Simulation summary

Compound; Space group; System; Theory; Remark; Result; experiment
GaBNP; P-6m2; -; PBE+D3(BJ); -; volume 14.8 Å³ per atom; -
Sc2GeSiO7; C2/m; C2/m order with 100% unlike pairs; rigid-ion Morse (force field); -; bulk modulus 165 GPa; -
Ga5YN6; P3m1; -; PET-OMAD-S+D3(BJ) (machine-learned potential); -; lowest optical phonon at the zone centre (negative if imaginary) -31.55 cm⁻¹; -
HfPtSe4; P-3m1; -; r²SCAN; -; density of states within about 0.2 eV of the Fermi level 0.074 states/eV per atom; -
WMoS3Se; Cm; under biaxial strain of +0.75% in the (100) plane; r²SCAN+D3(BJ); -; "lattice constant a 12.62 Å; lattice constant b 3.227 Å; lattice constant c 5.588 Å; density 6.708 g/cm³; mean distance to the nearest neighbour 2.427 Å; shortest distance from W to its first shell of neighbours 2.402 Å"; -
stishovite (SiO2); -; -; HSE06@PBE; -; calculated smallest direct gap 7.516 eV; optical gap 8.75 eV (single crystal, 290 K, optical absorption threshold)
AsSbSeTe2; C2/m; -; PBE+D3(BJ); -; "density 6.346 g/cm³; mean distance to the nearest neighbour 2.831 Å; lattice constant a 19.40 Å; lattice constant b 4.071 Å; lattice constant c 7.084 Å; β of the conventional cell 96.68 °"; -
GaInN2; P4/mmm; at a pressure of 3 GPa; PBE; doubtful; density of states within about 0.2 eV of the Fermi level 0.109 states/eV per atom; -
YScSi2O7; C2; -; PET-MAD-S 1.6 (machine-learned potential); -; volume 12.2 Å³ per atom; -
Hf2Sn2S7Se; Cm; +3% strain along [001], no Poisson relaxation; HSE06; -; calculated band gap 0.76 eV; -
Al5BAs6; P3m1; -; LAK; -; formation energy -0.37 eV per atom; -
AgTaO3; Pm-3m; -; GLLB-SC; -; hole mass (harmonic mean over directions) 1.493 m_e; -